formula, symmetry, system, expt., functional, calculated electronic band gap [eV]
orthorhombic Cs₃BrI₂, Cmmm, -, -, PW91, 3.97
tetragonal rubidium zirconium iron arsenide (RbZrFeAs₂), I-4m2, "(100) face, d_slab = 8.4 Å", -, PBEsol, 0.00
NiH, -, "(001) film, about 9 Å thick", -, LDA, 0.00
rhombohedral InGaSSe, R3m, -, -, LDA, 0.57
rhombohedral magnesium germanium nitride, R3m, "(11-20) face, d_slab = 4.8 Å", "MgGeN2 (Pna21): band gap = 4.28 eV (film, optical transmittance)", LDA, 0.60
Ag2InGaTe4, I-4, -, "AgGa0.5In0.5Te2 (alloy, I-42d): band gap = 1.14 eV (film, optical absorption)", HSE06@PBE, 1.11
rh-diindium trioxide, -, "(0001) face, d_slab = 9.7 Å", "bulk In2O3 (corundum type, R-3c): band gap = 3.0 eV (approximate)", WC, 1.43
InN, -, "(10-10) film, about 12 Å thick", -, PBE, 0.22